DFT results

crystal, symmetry, functional, volume [Å³/atom], measured
Cs-Pd-In compound Cs2Pd4In3, "P-3m1, No. 164", DFT (LDA), 28.0, -
Hg2CrO5 (mercury chromium oxide), "C2/m, No. 12", r2SCAN+U, 16.7, -
Th2PtCu3Sn4, P-4m2, DFT-PBE, 21.6, -
BaRh2P2 (barium rhodium phosphide), "I4/mmm, No. 139", DFT-PBE, 20.0, -
TlAlO2 (thallium aluminum oxide), "I-42d, No. 122", hybrid DFT (HSE06), 15.3, TlAlO2 (R-3m): volume 14.90 Å³/atom (diffraction)
La-Ni-Ir compound La5Ni2Ir3, "Immm, No. 71", DFT-PBEsol, 23.4, -
zuktamrurite (FeP2), -, DFT (r2SCAN), 12.6, -
Ca-Mg-Ni compound Ca2MgNi2, "R-3, No. 148", DFT-PBE, 21.9, -
Ti2W4Al2C5, P-6m2, DFT-PBEsol, 11.6, -
Ba2FeNbO6 (barium iron niobium oxide), "Fm-3m, No. 225", DFT (r2SCAN), 13.4, -
W3ReSiAs5, "Cm, No. 8", DFT (r2SCAN), 16.9, -
KBaMgF5 (potassium barium magnesium fluoride), "P4/nmm, No. 129", DFT (r2SCAN), 14.8, -